| crystal | symmetry | case | method | remark | result | measured |
|---|---|---|---|---|---|---|
| NbTiMoN3 | Amm2 | - | DFT-PBEsol | - | cell volume per atom 10.0 A^3/atom | - |
| orthorhombic ordered In0.5Ga0.5N | #31 | - | PET-OMat-S (machine-learned potential) | - | cell volume per atom 13.8 A^3/atom | - |
| monoclinic K2Hg3Pb2S8 | #5 | - | PBE0@PBE | - | computed minimum direct band gap 2.771 eV | - |
| GeSe | P63/mmc | - | SCAN | - | N(E) within ~0.4 eV of E_F 0.140 states/eV per atom | - |
| tetragonal NdMn2Si2 | #139 | +2.25% uniaxial deformation along [110] | r2SCAN+rVV10 | - | cell volume per atom 16.6 A^3/atom | unstrained NdMn2Si2 (I4/mmm): volume 17.17 Å³/atom (diffraction) |
| Ti2NbC2N | I4mm | -4.5% uniaxial strain along [100] | DFT-PBEsol | - | unit-cell edge length c 13.05 Å; ρ 6.347 g/cc; average nearest-neighbour interatomic distance 2.114 Å; shortest N–neighbor distance in the first coordination shell 2.117 Å; longest N–neighbour distance in the first coordination sphere 2.235 Å; avg. transverse strain ε_T 1.095 % | - |
| Ge3Sn3N8 | R-3m | -1% biaxial strain in the (11-20) plane | HSE06@PBE | - | computed minimum direct band gap 1.658 eV | - |
| fluorite-type AuIn2 | - | - | PET-OMat-S (machine-learned potential) | - | cell volume per atom 24.5 A^3/atom | volume 22.91 Å³/atom (diffraction) |
| PbFCl-type SrFCl | - | - | DFT-r2SCAN | doubtful | directionally averaged hole effective mass (harmonic mean) 1.625 m0 | - |
| rhombohedral NiPd | #166 | - | DFT-PBE | - | ρ 10.27 g/cc; average nearest-neighbour interatomic distance 2.629 Å; lattice parameter along the a axis 2.698 Å; unit-cell edge length c 12.71 Å; mean distance between the nickel site and the 12 closest atoms 2.664 Å | - |
| rhombohedral AgInTe2 | #160 | - | DFT-PBEsol | - | lattice parameter along the a axis 4.365 Å; unit-cell edge length c 19.33 Å; ρ 7.463 g/cc; average nearest-neighbour interatomic distance 2.853 Å; shortest Te–neighbor distance in the first coordination shell 2.761 Å; longest Te–neighbour distance in the first coordination sphere 2.966 Å | AgInTe2 (chalcopyrite, I-42d): density 6.08 g/cm³ |
| tetragonal TiSnS4 | #119 | - | DFT-HSE06 | - | computed band gap E_g 1.30 eV | - |